Simulation summary

Calculations on triclinic Bi₈Ga₁₅P₈Ru (space group P1) with r2SCANh yield a magnetic moment of 0.00 μB per atom.
With band alignment in G0W0 (on r2SCAN's bands), we obtain for trigonal AlGeTe₃ (0001) (space group P-31m) an ionisation energy by G0W0 of 6.20 eV and an electron affinity by G0W0 at the most stable face of 4.32 eV.
Calculations on monoclinic Ag₂HgS₂Se₂Sn (space group C2) with G0W0 with spin-orbit coupling yield a computed band gap of 0.54 eV.
Calculations on monoclinic As₂O₈Pb₃ (space group P2₁/c) with r2SCAN meta-GGA yield a volume of 15.4 Å³ per atom. In experiments on it, the volume is 15.04 Å³/atom (diffraction).
With r2SCANh, we obtain for In8Al23BP32 (space group P-42m) a magnetic moment of 0.00 μB per atom.
Calculations on orthorhombic MoTaTe₄ (space group Pmn2₁) with r2SCAN, with faces that a learned potential relaxed and DFT didn't yield a formation energy of a 5 nm particle, from slabs that a learned potential relaxed and DFT didn't of -0.235 eV per atom.
Calculations on tetragonal Ca₃O₄Zn (space group P4/mmm) with HSE06 hybrid DFT yield a computed least direct gap of 4.32 eV.
Calculations on NaNbO3 (space group Pmc21) with r2SCAN+rVV10 yield a magnetic moment of 0.00 μB per atom.
With r2SCAN meta-GGA, we obtain for Ca2CdS3 (space group Fdd2) a shear modulus of 8 GPa and a Young's modulus of 24 GPa.
With r2SCAN, against HSE06's band edges, we obtain for interstitial Ag in Sc2Ge2O7 (space group Fd-3m) a defect's donor level, below the conduction-band bottom of 0.71 eV, a defect's acceptor level, above the valence-band top of 4.90 eV and a defect's deepest level, from the nearer band edge of 1.10 eV.
Calculations on hexagonal Ga₃Ho (space group P6₃/mmc) with r2SCAN meta-GGA yield a bulk modulus of 79 GPa.
Calculations on orthorhombic SnTa (1 1 0) (space group Immm) with r2SCAN meta-GGA yield a surface energy of 0.75 J/m².